DFT results

| Compound | Symmetry | Case | Functional | Remark | Result | experimental value |
|---|---|---|---|---|---|---|
| Ti4Co7Ge6 | #229 | Sb-on-Ge substitution, doped with 16.7% antimony | WC | - | density of electronic states g(E) within roughly 0.4 eV on either side of the Fermi level 0.882 states/eV per atom | - |
| La4PtPd3 | #25 | - | rMS-RPBEl | doubtful: it includes the strain energy of another functional's geometry | E_f -0.90 eV per atom | - |
| L12 Ni3Ge | Pm-3m | Mo substituting for Ge, 1 in 8 | r²SCAN | - | unit-cell parameter a 3.541 Å; average of the 12 shortest interatomic distances from the doping site 2.499 Å; atomic volume change ΔΩ/Ω_0 0.696 % | - |
| Zr3TiN4 | #139 | (100) face, thickness t = 4.5 Å | r²SCAN | doubtful | density of electronic states g(E) within roughly 0.2 eV on either side of the Fermi level 0.497 states/eV per atom | - |
| Rb2MgHF3 | - | (100) surface slab, approximately 10 Å in thickness, {100}-oriented in the parent tetragonal frame, potassium in place of the outermost rubidium | r²SCAN | - | VBM depth below vacuum 5.08 eV | - |
| SrCa2Zn2Ga7 | R-3m | - | PBEsol | - | aggregate shear-wave velocity V_S 2.448 km/s; Debye temperature from elastic constants 301.4 K | - |
| VWFe2 | - | (110) surface slab, thickness ≈ 8 Å, Ru substituted for the outermost Fe | PBEsol | - | WF 4.89 eV | - |
| Cs2CrF6 | - | (110) surface slab, ~13 Å thick | r²SCAN | - | net magnetization 0.22 μ_B/atom | - |
| Au5CuBi4 | I4 | (110) surface, 12.1 Å film | PBEsol | - | density of electronic states g(E) within roughly 0.2 eV on either side of the Fermi level 0.496 states/eV per atom | - |
| Ta10Nb | #12 | (001) face, thickness t = 14.2 Å | HSE06 | doubtful: it includes the strain energy of another functional's geometry | γ_surf 2.79 J/m^2 | - |
| MgCN2 | #166 | Y-on-Mg substitution, substituted fraction x = 1/16 | PBEsol | - | calculated largest E_g near the Fermi energy 3.419 eV; calculated gap between the highest occupied and lowest unoccupied levels 0.000 eV | - |
| Ba2CuPoO6 | #225 | P-on-Po substitution, substituted fraction x = 1/4 | r²SCAN | - | substitution energy -2.76 eV | - |
| Ga6N5P | R3 | neutral Ga vacancy (site 3 of 4), 24-atom cell, from the pure elements | MACE-MPA-0+D3(BJ) (machine-learned potential) | - | defect formation enthalpy ΔH_f 2.87 eV | - |
| MgCd2Hg2Te5 | Imm2 | (010) surface, 9.2 Å film | SCAN+rVV10 | doubtful: it includes the strain energy of another functional's geometry | γ_surf 0.30 J/m^2 | - |
| L12 ScRh3 | - | (111) face, thickness t = 6.7 Å | rVV10 | - | density of electronic states g(E) within roughly 0.2 eV on either side of the Fermi level 1.270 states/eV per atom | - |
| SrMgHfPt2 | #119 | Pd-on-Pt substitution, substituted fraction x = 1/10 | HSE06 | - | density of electronic states g(E) within roughly 0.4 eV on either side of the Fermi level 0.507 states/eV per atom | - |
| AuCu3Al2 | #141 | (001) face, thickness t = 17.2 Å | HSE06 | - | calculated bandgap 0.00 eV | - |
| CaPtAl | Pnma | - | PET-OMat-S (machine-learned potential) | - | atomic volume 20.3 Å³/atom | volume = 19.82 Å³/atom (293 K, diffraction) |
| CaFe2SiP | - | (100) surface slab, ~8 Å thick | vdW-DF-cx | - | calculated bandgap 0.00 eV | - |
| Y4Au3Zn | #123 | (110) face, thickness t = 12.6 Å | LDA | - | WF 3.64 eV | - |
| Al5P2Sb3 | I-4m2 | - | PBEsol | - | aggregate shear-wave velocity V_S 3.034 km/s; Debye temperature from elastic constants 342.3 K | - |
| Y3Cu2Ga9 | #12 | Cd-on-Ga substitution (6-fold site), substituted fraction x = 1/18 | r²SCAN | - | density of electronic states g(E) within roughly 0.4 eV on either side of the Fermi level 0.301 states/eV per atom | - |
| Cd2Zn2S3Te | R3m | - | PBEsol | - | Voigt–Reuss–Hill shear modulus 18.24 GPa; modulus of elasticity (Hill average) 49.58 GPa; C11 85.60 GPa; C12 42.84 GPa; C13 40.07 GPa; C33 114.0 GPa | - |
| Li2BrI | I-42d | (110) surface, 6.4 Å film | r²SCAN | - | VBM depth below vacuum 6.84 eV | - |
| Cs2YbCl4 | #139 | (100) face, thickness t = 5.3 Å | r²SCAN | - | E_vac − E_CBM 0.91 eV | - |
| sulvanite Cu3NbTe4 | - | - | r²SCAN | - | unit-cell parameter a 5.962 Å | a = 5.923 Å (powder) |
| Mg2AgGaS4 | #121 | Cl-on-S substitution, substituted fraction x = 1/16 | r²SCAN | doubtful: two programs disagree under PBEsol | calculated largest E_g near the Fermi energy 1.503 eV | - |
| Sb5Se5S2 | #12 | (100) face, thickness t = 13.1 Å | r²SCAN | doubtful: it includes the strain energy of another functional's geometry | γ_surf 0.11 J/m^2 | - |
| Ba2YPdO6 | #225 | Sc-on-Y substitution, substituted fraction x = 1/4 | r²SCAN | - | unit-cell parameter a 8.300 Å; average of the 6 shortest interatomic distances from the doping site 2.123 Å; atomic volume change ΔΩ/Ω_0 -1.680 % | - |
| Sc5TiAs6 | #12 | neutral As vacancy (site 1 of 2), pure-element reservoirs, 36-atom supercell | r²SCAN+SOC | doubtful: it includes the strain energy of another functional's geometry | defect formation enthalpy ΔH_f 3.48 eV | - |
| AcScTeO6 | #149 | neutral Li interstitial, 27-site supercell | r²SCAN | - | greatest distance moved by any host atom 0.138 Å | - |
| Ga4AsP2Bi | #111 | - | SG4 | - | bulk modulus B_0 66 GPa | - |